CuNiSn2 (P-3m1) was studied in SevenNet-0 (machine-learned potential), where its atomic volume equals 18 Å³ per atom.

fcc titanium was studied in PET-OMAD-S (machine-learned potential), where its atomic volume equals 17 Å³ per atom. When Ti (P63/mmc) is measured, the volume is 17.66 Å³/atom (diffraction).

Within DFT-PBE, tetragonal germanium(IV) sulfide (I-42d) is found to have an atomic volume of 25 Å³ per atom. When it is measured, the volume is 22.88 Å³/atom (diffraction).

Ge2Si (I41/amd) was studied in GFN1-xTB (tight binding), where its atomic volume equals 24 Å³ per atom.

lead dichloride (Fm-3m) was studied in rSCAN, where its atomic volume equals 28 Å³ per atom. As measured, PbCl2 (Pnma) has a volume of 25.91 Å³/atom (diffraction).

Within DFT-PBEsol, BCNbV (P3m1) is found to have an atomic volume of 10 Å³ per atom.

NaNCO (R3m) was studied in DFT-PBEsol, where its atomic volume equals 14 Å³ per atom. In the lab, NaNCO (R3m) shows a volume of 13.93 Å³/atom (diffraction).

Within DFT-PBE, AuSn3 (Pm-3m) is found to have an atomic volume of 25 Å³ per atom.

Cu2Sc (I4/mmm) was studied in PET-MAD-S 1.6 (machine-learned potential), where its atomic volume equals 15 Å³ per atom.

Within PET-OMAD-S (machine-learned potential), CaNi2Si2 (I4/mmm) is found to have an atomic volume of 15 Å³ per atom.

YCu (Pm-3m) was studied in DFT-PBEsol, where its atomic volume equals 20 Å³ per atom.

Within PET-OMAD-S (machine-learned potential), calcium bromide (Fm-3m) is found to have an atomic volume of 29 Å³ per atom. In experiments on CaBr2 (Pnnm), the volume is 32.74 Å³/atom (diffraction).